First-principles data

Q: What does DFT (r2SCAN) give for Y4Hf3 in I4/mmm (+1% biaxial strain in the (001) plane)?
A: The strain energy per atom is 1.262 meV/atom and the direction-averaged in-plane stress σ_ip (positive for tension) is 0.647 GPa.

Experiment gives unstrained Li2SiO3 (Cmc21) a volume of 9.83 Å³/atom (298 K, diffraction).
Q: What does AM05 give for lithium metasilicate (Li2SiO3) in No. 36 (uniaxial strain ε = +1.2% along [010])?
A: The average volume per atom is 10.1 A^3/atom.